Calculated properties

- LaKO2 in P63/mmc, fixed SmKO2 cell: GGA-PBEsol mean nearest-neighbour distance 2.365 angstrom, mean distance between the lanthanum site and the 6 closest atoms 2.376 angstrom
- silicon dioxide in Pna21, under uniaxial strain of +3.6% in the [001] direction, other dimensions fixed: GGA-PBEsol effective mass of electrons 0.54 m₀; vs experiment: SiO2 (amorphous): electron mass = 0.5 m_e (film, tunnelling effective mass, thermally grown thin oxide, Fowler-Nordheim tunnelling)
- MoCrC2 in P63/mmc, (0001) in-plane biaxial strain of +0.5%: GGA-PBEsol volume 9.3 Å3/atom
- InNbC2 in P63mc: r²SCAN hole eff. mass (directional harmonic avg.) 0.638 m₀
- ordered Hf0.5Ti0.5C in Pmmn: SevenNet-l3i5 (machine-learned potential) bulk elastic modulus 241 GPa
- ordered In0.5Ga0.5P0.75Sb0.25 in Cmm2, Imm2 ordering: PBE0 calculated E_g 1.47 eV
- zinc-blende cadmium(II) oxide, (110) in-plane biaxial strain of +1%: GGA-PBE volume 17.2 Å3/atom; vs experiment: unstrained CdO (Fm-3m): volume = 12.94 Å³/atom (diffraction)
- cubic barium titanium oxide, [111] axis strained uniaxially by -3%: GGA-PBEsol calculated lowest direct bandgap 1.678 eV; vs experiment: unstrained BaTiO3 (Pm-3m): band gap = 3.41 eV (thermal gap from high-temperature equilibrium conductivity (above 600 C), conductivity minimum vs PO2)